Crystal & Symmetry & Case & experiment & Functional & Remark & Result \\
\hline
K$_{8}$Se$_{3}$S & Pm-3m & - & - & HSE06@PBE & - & calculated bandgap 2.93 eV \\
GeSi$_{2}$C$_{2}$ & R3m & - & - & SevenNet-l3i5 (machine-learned potential) & - & formation enthalpy 0.20 eV atom⁻¹ \\
PdHf$_{2}$ & Fm-3m & - & - & r2SCAN & - & D(E) averaged from about 0.4 eV below to about 0.4 eV above E$_{F}$ 1.221 states/eV per atom \\
(100) Hg$_{2}$ZnSeTe$_{2}$ surface & I-4m2 & 9.0-Å-thick slab & - & LDA & doubtful: it includes the strain energy of another functional's geometry & surface energy per unit area 0.35 J/m^2 \\
HfZr$_{3}$C$_{4}$ & P4/mmm & neutral zirconium vacancy (site 2 of 2), 32-atom cell, chemical potentials of the pure elements & - & PBEsol & - & ΔE$_{f}$ 9.47 eV \\
Sc$_{2}$TaNbO$_{8}$ & P2 & - & - & PBEsol & doubtful & hole eff. mass (directional harmonic avg.) 2.748 mₑ \\
MgCuSn & F-43m & neutral B interstitial, 24-atom cell, from the pure elements & - & r2SCAN & - & ΔE$_{f}$ 2.96 eV \\
WS2 & - & neutral S vacancy in a sheet, 36-atom cell, W-rich & - & SevenNet-l3i5 (machine-learned potential) & - & ΔE$_{f}$ 1.22 eV \\
Si$_{4}$C$_{3}$Ge & P-43m & carbon-site nitrogen, sublattice concentration 1/12 & - & PET-MAD-S 1.6 (machine-learned potential) & - & substitution energy -0.43 eV \\
Co$_{4}$Ag$_{5}$Sn$_{3}$ & P3m1 & - & - & PBE & - & magnetic moment per atom 0.39 Bohr magnetons per atom \\
Hf$_{3}$S$_{5}$Se & R3 & 2D form, 1 monolayer & bulk Hf3S5Se (alloy, P-3m1): band gap 1.73 eV (300 K, optical absorption edge) & HSE06@PBE & - & calculated bandgap 2.06 eV \\
In$_{6}$SbAs$_{4}$P & Cm & neutral antimony-on-indium antisite defect (site 4 of 4), supercell size: 36 atoms & - & r2SCAN & doubtful & M$_{tot}$ per cell 0.250 Bohr magnetons; largest on-site spin moment 0.047 Bohr magnetons \\
TaNbP2 & Cm & (010) surface, 5.0 Å film & - & PBE & - & mean NN distance 2.459 Å; film thickness (nucleus to nucleus) 3.426 Å; minimum nearest-neighbour distance 2.376 Å \\
(010) ScCu$_{3}$In$_{2}$O$_{6}$ surface & C2/m & 9.8-Å-thick slab & - & r2SCAN+D3(BJ)-ATM & - & valence band maximum below the vacuum level 4.34 eV \\
HfSSe & Cm & 2D form, 1 monolayer & - & PBE+D3(BJ) & doubtful & effective mass of electrons 0.37 mₑ \\
Mg3Ag4In & R-3m & Au substituting for Ag (14-fold site), 1 in 16 & - & PBE & - & D(E) averaged from about 0.4 eV below to about 0.4 eV above E$_{F}$ 0.255 states/eV per atom \\
Si$_{6}$Sn$_{5}$Ge & P31m & - & - & PBE & - & bulk modulus B$_{0}$ 56 GPa \\
In2Te3 & R-3m & sheet, 3 layers & - & PBE+D3(BJ) & - & work function 5.22 eV \\
CdHgS$_{2}$ & P-4m2 & - & - & r2SCAN & - & unit-cell edge length a 4.185 Å; cell parameter along the c axis 5.892 Å \\
RbNiCl$_{3}$ & P6$_{3}$/mmc & - & - & r2SCAN+rVV10 & - & bulk modulus B$_{0}$ 25 GPa \\
(11-20) WSiC$_{2}$ surface & P3m1 & 7.7-Å-thick slab & - & optB86b-vdW & - & D(E) averaged from about 0.2 eV below to about 0.2 eV above E$_{F}$ 0.354 states/eV per atom \\
Hf$_{5}$ZrSi$_{2}$O$_{16}$ & I-4m2 & - & - & r2SCAN & - & effective mass of electrons 2.37 mₑ \\
SnHfSiO$_{6}$ & P2 & - & - & PBEsol & - & volumetric mass density 3.889 g/cm³; mean NN distance 1.760 Å; unit-cell edge length a 5.598 Å; b-axis lattice constant 6.311 Å; cell parameter along the c axis 5.704 Å; angle between the a and c axes of the conventional cell 116.8 degrees \\
Ba$_{3}$ZrTi$_{2}$O$_{9}$ & Cmm2 & neutral oxygen vacancy (next to 1 Ti and 1 Zr), 30-atom cell, chemical potentials of the pure elements & - & SevenNet-0+D3(BJ) (machine-learned potential) & - & ΔE$_{f}$ 5.62 eV \\